DFT results

We ran HSE06+D3 on BiHgF8 (P-1, No. 2) and found that its cell volume per atom is 16.7 A^3/atom. We ran r2SCAN on hcp Co (P63/mmc) and found that its cell volume per atom is 10.6 A^3/atom. In the lab, it shows a volume of 11.08 Å³/atom (diffraction). We ran r2SCAN on W10Ge10Si9 (C2/m, No. 12) and found that its cell volume per atom is 15.1 A^3/atom. We ran r2SCAN on Hf3Sn2B3 (Imma, No. 74) and found that its cell volume per atom is 16.1 A^3/atom. When MgSc2Se4 (Imma) is calculated with r2SCAN, the cell volume per atom is 23.2 A^3/atom. We ran r2SCAN+rVV10 on MoIn16Al15Sb31Te (Cm) and found that its cell volume per atom is 31.9 A^3/atom. We ran r2SCAN on L10 NiPt (P4/mmm, No. 123) and found that its cell volume per atom is 13.1 A^3/atom. We ran r2SCAN on Y10Pt5Bi (Aea2, No. 41) and found that its cell volume per atom is 25.7 A^3/atom. We ran r2SCAN on ScNi2P2 (P-3m1, No. 164) and found that its cell volume per atom is 14.3 A^3/atom. We ran r2SCAN+rVV10 on Pd2CuAg (P4/mmm, No. 123) and found that its cell volume per atom is 14.4 A^3/atom. When Ti2MoTc2Co (P-3m1, No. 164) is calculated with r2SCAN, the cell volume per atom is 14.4 A^3/atom. We ran r2SCAN+U on PdTi11O24 (Pmmm, No. 47) and found that its cell volume per atom is 10.5 A^3/atom.